Compound, Symmetry, Case, Method, Result, lab value
CaBiN, Pmmn, -, PBEsol, ρ_calc 6.894 g cm⁻³; average nearest-neighbor distance 2.248 Å; unit-cell edge length a 4.706 Å; lattice parameter b 4.771 Å; length of lattice vector c 5.644 Å; mean distance between the Bi site and its first-shell neighbors 2.166 Å, -
In3Ga2B2P7, "R3m, No. 160", -, r2SCAN, ρ_calc 4.269 g cm⁻³; average nearest-neighbor distance 2.243 Å; unit-cell edge length a 3.818 Å; length of lattice vector c 66.78 Å; average B-site bond length (4 nearest neighbors) 2.200 Å, -
CaPdAu, "Imma, No. 74", -, r2SCAN, ρ_calc 9.564 g cm⁻³; average nearest-neighbor distance 2.911 Å; unit-cell edge length a 5.532 Å; lattice parameter b 5.549 Å; length of lattice vector c 7.772 Å; average Au-site bond length (6 nearest neighbors) 2.761 Å, -
LuNa2GaS4, "I-4, No. 82", -, r2SCAN, ρ_calc 3.369 g cm⁻³; average nearest-neighbor distance 2.444 Å; unit-cell edge length a 6.383 Å; length of lattice vector c 10.14 Å; average Na-site bond length (4 nearest neighbors) 2.793 Å, -
ordered Al0.5Ga0.5As0.5Sb0.5, "R3m, No. 160", -, r2SCAN, ρ_calc 4.660 g cm⁻³; average nearest-neighbor distance 2.518 Å; unit-cell edge length a 4.197 Å; length of lattice vector c 20.56 Å; average Ga-site bond length (4 nearest neighbors) 2.568 Å, -
cubic lanthanum dihydride, -, +1% biaxial strain in the (110) plane, r2SCAN, ρ_calc 5.071 g cm⁻³; average nearest-neighbor distance 2.460 Å; shortest La nearest-neighbour distance 2.460 Å; maximum distance from La to its first-shell neighbors 2.471 Å; strain along the (110) plane normal -0.541 %, "unstrained LaH2 (fcc, Fm-3m): density 5.14 g/cm³"
SrCd2As2, R-3m, -, PBEsol, ρ_calc 5.967 g cm⁻³; average nearest-neighbor distance 2.748 Å; unit-cell edge length a 4.373 Å; length of lattice vector c 23.30 Å; average Cd-site bond length (3 nearest neighbors) 2.644 Å, -
TaMo6, R-3m, -, r2SCAN, ρ_calc 11.28 g cm⁻³; average nearest-neighbor distance 2.714 Å; unit-cell edge length a 4.483 Å; length of lattice vector c 19.21 Å; average Ta-site bond length (8 nearest neighbors) 2.757 Å, -
CdHfN2, R-3m, -, HSE06, ρ_calc 10.48 g cm⁻³; average nearest-neighbor distance 2.275 Å; unit-cell edge length a 3.284 Å; length of lattice vector c 16.23 Å; average Cd-site bond length (6 nearest neighbors) 2.457 Å, -
Lu3NbO7, "Cmcm, No. 63", -, r2SCAN, ρ_calc 8.827 g cm⁻³; average nearest-neighbor distance 2.063 Å; unit-cell edge length a 10.36 Å; lattice parameter b 7.208 Å; length of lattice vector c 7.354 Å; mean distance between the Lu site and its first-shell neighbors 2.299 Å, -
AgZn2AlSe2S2, "Fmm2, No. 42", -, r2SCAN, ρ_calc 4.610 g cm⁻³; average nearest-neighbor distance 2.355 Å; unit-cell edge length a 7.988 Å; lattice parameter b 8.054 Å; length of lattice vector c 10.92 Å; mean separation ⟨d⟩ between selenium and its 4 closest neighbors 2.479 Å, -
ordered Mg0.25Cd0.25Hg0.5S, "P3m1, No. 156", -, r2SCAN, ρ_calc 5.522 g cm⁻³; average nearest-neighbor distance 2.519 Å; unit-cell edge length a 4.145 Å; length of lattice vector c 13.46 Å; average S-site bond length (4 nearest neighbors) 2.535 Å, -
BaPdAs2, Cmcm, -, PBEsol, ρ_calc 7.186 g cm⁻³; average nearest-neighbor distance 2.734 Å; unit-cell edge length a 4.659 Å; lattice parameter b 17.17 Å; length of lattice vector c 4.547 Å; mean distance between the As site and its first-shell neighbors 2.572 Å, "a = 4.678, b = 17.33, c = 4.574 Å (X-ray diffraction, on the paper's own axes)"
ordered In0.6Ga0.4As0.4P0.6, "R3m, No. 160", -, r2SCAN, ρ_calc 4.911 g cm⁻³; average nearest-neighbor distance 2.476 Å; unit-cell edge length a 4.102 Å; length of lattice vector c 50.58 Å; average P-site bond length (4 nearest neighbors) 2.491 Å, -
HfRhPtGa, I-4m2, -, PBEsol, ρ_calc 14.67 g cm⁻³; average nearest-neighbor distance 2.767 Å; unit-cell edge length a 4.048 Å; length of lattice vector c 7.550 Å; average Ga-site bond length (12 nearest neighbors) 2.799 Å, -
MgHfSiO5, "Cc, No. 9", -, r2SCAN, ρ_calc 5.298 g cm⁻³; average nearest-neighbor distance 1.762 Å; unit-cell edge length a 7.018 Å; lattice parameter b 8.280 Å; length of lattice vector c 7.362 Å; cell angle beta (conventional cell) 114.3 deg, -
SrPdCl6, "R-3, No. 148", -, r2SCAN, ρ_calc 3.250 g cm⁻³; average nearest-neighbor distance 2.410 Å; unit-cell edge length a 6.355 Å; length of lattice vector c 17.82 Å; mean distance between the Cl site and its first-shell neighbors 2.331 Å, -
AlNbO4, P21/c, -, r2SCAN, ρ_calc 4.911 g cm⁻³; average nearest-neighbor distance 1.918 Å; unit-cell edge length a 5.417 Å; lattice parameter b 4.606 Å; length of lattice vector c 5.481 Å; cell angle beta (conventional cell) 114.6 deg, -
InGaO3, "Cmc21, No. 36", -, r²SCAN+D3(BJ), ρ_calc 6.268 g cm⁻³; average nearest-neighbor distance 1.909 Å; unit-cell edge length a 3.259 Å; lattice parameter b 14.71 Å; length of lattice vector c 5.140 Å; mean separation ⟨d⟩ between gallium and its 4 closest neighbors 1.869 Å, -
ordered SrMgAgSi1.5Ge0.5, "C2, No. 5", -, r2SCAN, ρ_calc 4.649 g cm⁻³; average nearest-neighbor distance 2.689 Å; unit-cell edge length a 6.202 Å; lattice parameter b 11.08 Å; length of lattice vector c 6.200 Å; cell angle beta (conventional cell) 90.33 deg, -
Ti6GaSb, "Pm-3, No. 200", -, r2SCAN, ρ_calc 5.874 g cm⁻³; average nearest-neighbor distance 2.599 Å; unit-cell edge length a 5.134 Å; average Ti-site bond length (14 nearest neighbors) 2.983 Å, -
Cu3SbTe2S2, "Cmm2, No. 35", -, r2SCAN, ρ_calc 5.579 g cm⁻³; average nearest-neighbor distance 2.392 Å; unit-cell edge length a 8.034 Å; lattice parameter b 8.111 Å; length of lattice vector c 5.770 Å; mean separation ⟨d⟩ between sulfur and its 4 closest neighbors 2.359 Å, -
SrIrO3, "Imma, No. 74", -, r2SCAN, ρ_calc 8.873 g cm⁻³; average nearest-neighbor distance 2.092 Å; unit-cell edge length a 5.508 Å; lattice parameter b 7.874 Å; length of lattice vector c 5.659 Å; average Ir-site bond length (6 nearest neighbors) 2.015 Å, -
ordered CdGeAs1.5P0.5, "C2, No. 5", -, r2SCAN, ρ_calc 5.297 g cm⁻³; average nearest-neighbor distance 2.438 Å; unit-cell edge length a 12.60 Å; lattice parameter b 5.945 Å; length of lattice vector c 5.905 Å; cell angle beta (conventional cell) 117.5 deg, -
NbS2Cl2, "C2/m, No. 12", -, r²SCAN+D3(BJ), ρ_calc 3.501 g cm⁻³; average nearest-neighbor distance 2.327 Å; unit-cell edge length a 6.256 Å; lattice parameter b 11.10 Å; length of lattice vector c 6.664 Å; cell angle beta (conventional cell) 110.9 deg, "density 3.45 g/cm³ (monoclinic, X-ray density), a = 6.278, b = 11.091, c = 6.693 Å (crystal structure determination, on the paper's own axes)"
MgTi2Ir, Fm-3m, -, r2SCAN, ρ_calc 8.147 g cm⁻³; average nearest-neighbor distance 2.744 Å; unit-cell edge length a 6.338 Å; average Ti-site bond length (8 nearest neighbors) 2.744 Å, -
Ti6Zn4AlCd, C2/m, -, PBEsol, ρ_calc 6.147 g cm⁻³; average nearest-neighbor distance 2.764 Å; unit-cell edge length a 7.951 Å; lattice parameter b 7.866 Å; length of lattice vector c 6.280 Å; cell angle beta (conventional cell) 108.8 deg, -
Ca2MgN2, "Cc, No. 9", -, r2SCAN, ρ_calc 2.730 g cm⁻³; average nearest-neighbor distance 2.185 Å; unit-cell edge length a 10.50 Å; lattice parameter b 5.823 Å; length of lattice vector c 6.230 Å; cell angle beta (conventional cell) 122.2 deg, -
IrPtSn4, "P4/mmm, No. 123", -, r2SCAN, ρ_calc 10.85 g cm⁻³; average nearest-neighbor distance 2.767 Å; mean separation ⟨d⟩ between platinum and its 8 closest neighbors 2.794 Å; mean separation ⟨d⟩ between iridium and its 8 closest neighbors 2.762 Å, -
ScNbO4 (scandium niobate), "C2/c, No. 15", -, PBEsol, ρ_calc 5.160 g cm⁻³; average nearest-neighbor distance 1.929 Å; unit-cell edge length a 6.804 Å; lattice parameter b 10.49 Å; length of lattice vector c 4.935 Å; cell angle beta (conventional cell) 132.5 deg, -
Cs2CaMg2S4, "C2/m, No. 12", -, r2SCAN, ρ_calc 3.140 g cm⁻³; average nearest-neighbor distance 2.721 Å; unit-cell edge length a 15.87 Å; lattice parameter b 4.177 Å; length of lattice vector c 8.093 Å; cell angle beta (conventional cell) 107.8 deg, -
Ti2Ta2C3, "C2/m, No. 12", -, r2SCAN, ρ_calc 9.727 g cm⁻³; average nearest-neighbor distance 2.128 Å; unit-cell edge length a 10.37 Å; lattice parameter b 3.117 Å; length of lattice vector c 5.326 Å; cell angle beta (conventional cell) 101.7 deg, -